Calculated properties

BaHf2O5 (C2/m), K on Ba's site, site 2a at 0 0 0, in the growth that favours it most / r2SCAN with HSE06 band edges (remark: further charges may be stable) / defect formation energy E^f for a mid-gap Fermi level: -0.78 eV
orthorhombic V$_{2}$O$_{5}$ (Pmmn, orthorhombic), Nb replacing vanadium, in the growth that favours it most / r2SCAN+rVV10 with HSE06 band edges / defect formation energy E^f for a mid-gap Fermi level: 0.72 eV
Nb5Ga13 (Cmmm), holes / r2SCAN + SOC (remark: The undoped crystal's own electrons and holes change the coefficient by 10 μV/K or more up to 10²¹ per cm³ at 300 K, up to 10²¹ at 600 K and up to 10²¹ at 900 K, and the second set's often at heavier doping and lower temperature too. Those values hang on the overlap, and on giving electrons and holes the same relaxation time. HSE06 gives these bands no gap) / maximum power factor per unit relaxation time (PF/τ) at 900 K: 17 ×10¹⁰ W/(m K² s)
MgIrF$_{6}$ (R$\bar{3}$, rhombohedral) / r²SCAN / magnitude of e²qQ/h at the Ir site: 896 MHz / frequency of the uppermost Ir NQR line: 448 MHz
NaAuGeTe$_{3}$ (P2$_{1}$/m, monoclinic) / r2SCAN+rVV10 / magnitude of e²qQ/h at the Au site: 353 MHz / frequency of the uppermost Au NQR line: 178 MHz
YOsB$_{2}$ (Pnma, orthorhombic), Mössbauer hyperfine parameters of 189Os / r²SCAN / osmium isomer shift δ$_{IS}$ (rel. to Ir-189 source): -0.04 mm/s / quadrupolar coupling constant at the Os nucleus: 11.79 mm/s / V$_{zz}$ at the Os nucleus: 16.6 ×10²¹ V/m² / EFG asymmetry (Os): 0.76
I-42d CuInS2(110) on P-4m2 CdZnTe2(100) [zincblende (110)] / r2SCAN+rVV10 / ideal work of separation: 0.45 J m⁻² / interface dipole: 0.43 eV
LaFeGeN (P4/nmm, tetragonal) / r2SCAN + SOC / Fe orbital moment for magnetization along the c axis: 0.063 μB / m$_{L}$(Fe) with spins along the a direction: 0.051 μB
Li$_{2}$AgOsCl$_{8}$ (P$\bar{1}$, triclinic) / r2SCAN+rVV10 / V$_{zz}$ at the Os nucleus: -13.4 ×10²¹ V/m² / EFG asymmetry (Os): 0.30 / magnitude of e²qQ/h at the Os site: 278 MHz / frequency of the uppermost Os NQR line: 141 MHz
LiSr$_{2}$OsN$_{4}$ (P2$_{1}$/m, monoclinic) / r²SCAN / EFG asymmetry (Li): 0.12 / V$_{zz}$ at the Os nucleus: -16.0 ×10²¹ V/m² / EFG asymmetry (Os): 0.36
Sr2CuAgP2 (P-6m2) / r2SCAN shifted to the HSE06 gap / direct optical absorption onset E$_{onset}$ at 10 μm⁻¹: 2.41 eV
ScIrPdGa (I-4m2) / r²SCAN / V$_{zz}$ at the Ir nucleus: 7.34 ×10²¹ V/m² / EFG asymmetry (Ir): 0.00
Sr6IrAu2 (Pnnm) / r²SCAN / magnitude of e²qQ/h at the Au site: 53.2 MHz / frequency of the uppermost Au NQR line: 26.8 MHz
double perovskite LiLa$_{2}$TaO$_{6}$, n-type carriers / HSE06 + SOC / maximum power factor per unit relaxation time (PF/τ) at 300 K: 8.0 ×10¹⁰ W/(m K² s) / maximum power factor per unit relaxation time (PF/τ) at 600 K: 14 ×10¹⁰ W/(m K² s) / maximum power factor per unit relaxation time (PF/τ) at 900 K: 16 ×10¹⁰ W/(m K² s)
K$_{2}$CuUCl$_{8}$ (P2/m, monoclinic) / r2SCAN+U shifted to the HSE06 gap / coefficient of direct absorption for 589 nm light: 0.20 per μm / ideal solar cell efficiency η (thickness L = 0.5 μm, direct absorption): 24.9 %
Heusler Rh$_{2}$NiSn / r²SCAN / convex hull distance ΔE$_{hull}$: 7 meV atom⁻¹ / cohesive energy: 4.98 eV per atom / DOS at the Fermi level: 0.52 per eV per atom / γ$_{band}$: 4.92 mJ/(mol K²) / density ρ: 10.94 g/cm3 / ΔE$_{f}$ with SOC: -0.277 eV per atom
CuAlTe$_{2}$ (I$\bar{4}$2d, tetragonal), on the r2SCAN+rVV10 structure / G₀W₀@r2SCAN / calculated smallest direct band-gap energy E$_{g}$,dir: 2.39 eV [lab value: band gap = 2.06 eV]
SrTiO$_{3}$ (P4mm, tetragonal), interstitial Ti / r2SCAN with HSE06 band edges (remark: further charges may be stable; By its imaginary polar vibration the perfect crystal would distort at 0 K, and these numbers are for the undistorted form) / trap depth E$_{c}$ − E$_{t}$ (4+/3+): 0.73 eV
AgPdV$_{2}$S$_{4}$ (P$\bar{3}$m1, trigonal) / r2SCAN + SOC / magnetocrystalline anisotropy energy per unit volume: 0.019 MJ/m³ / magneto-crystalline anisotropy energy E$_{MCA}$: 0.0081 meV per magnetic atom
Zr$_{4}$MnZn$_{3}$ (P4/mmm, tetragonal) / r2SCAN + SOC / magnetocrystalline anisotropy energy per unit volume: -0.42 MJ/m³ / magneto-crystalline anisotropy energy E$_{MCA}$: -0.38 meV per magnetic atom
BaSr$_{2}$Zn (I4/mmm, tetragonal) / r²SCAN / net spin moment: 0.00 μB per atom
Ti$_{3}$Sn$_{7}$O$_{20}$ (Cmmm, orthorhombic), Nb replacing Ti, site 4l at 0 0.5 0.3, in the growth that favours it most / r2SCAN with HSE06 band edges (remark: further charges may be stable) / defect formation energy at the valence band maximum (q = +1): -2.73 eV / defect formation energy at the valence band maximum (q = 0): 0.30 eV
K$_{4}$AuOBr (Cmcm, orthorhombic) / r2SCAN+rVV10 / V$_{zz}$ at the Au nucleus: -0.38 ×10²¹ V/m² / EFG asymmetry (Au): 0.26 / magnitude of e²qQ/h at the Au site: 4.97 MHz / frequency of the uppermost Au NQR line: 2.51 MHz
NbO$_{2}$ (P2$_{1}$/c, monoclinic) / r²SCAN / polaron-renormalized hole effective mass: 4.8 m0
C$_{20}$H$_{22}$F$_{6}$S$_{2}$Sb (P$\bar{1}$, triclinic) / r2SCAN+rVV10 / net spin moment: 0.00 μB per atom
MgO (P63/mmc), electrons / HSE06 + SOC / thermopower at 900 K for a doping level of 1e+18 cm⁻³: -524 μV/K / thermopower at 900 K for a doping level of 1e+19 cm⁻³: -328 μV/K / thermopower at 900 K for a doping level of 1e+20 cm⁻³: -144 μV/K
La$_{5}$Sc$_{4}$Pt$_{4}$ (I4/m, tetragonal) / r²SCAN / V$_{zz}$ at the Pt nucleus: 24.8 ×10²¹ V/m² / EFG asymmetry (Pt): 0.12
Cs$_{2}$(N$_{3}$)Br (P4/mbm, tetragonal), n-type carriers / HSE06 + SOC / thermopower at 300 K for a doping level of 1e+18 cm⁻³: -451 μV/K / thermopower at 300 K for a doping level of 1e+19 cm⁻³: -258 μV/K / thermopower at 300 K for a doping level of 1e+20 cm⁻³: -116 μV/K / thermopower at 300 K for a doping level of 1e+21 cm⁻³: -36 μV/K
CrFeGe2 (P21) / r2SCAN + SOC / magnetocrystalline anisotropy energy per unit volume: 0.034 MJ/m³ / magneto-crystalline anisotropy energy E$_{MCA}$: 0.0058 meV per magnetic atom
rhombohedral Sb1 Si1 Te3 (R-3, #148), interstitial H / DD-RSH-CAM (remark: further charges may be stable) / trap level E$_{t}$ − E$_{v}$ (+/−): 0.10 eV / trap depth E$_{c}$ − E$_{t}$ (+/−): 0.79 eV
Ni$_{14}$PdCu (Amm2, orthorhombic) / r2SCAN + SOC / magnetocrystalline anisotropy energy per unit volume: 0.091 MJ/m³ / magneto-crystalline anisotropy energy E$_{MCA}$: 0.0071 meV per magnetic atom
YAu$_{2}$Zn$_{2}$Ga$_{2}$ (R$\bar{3}$m, rhombohedral) / r²SCAN / V$_{zz}$ at the Au nucleus: 18.7 ×10²¹ V/m² / EFG asymmetry (Au): 0.00 / magnitude of e²qQ/h at the Au site: 248 MHz / frequency of the uppermost Au NQR line: 124 MHz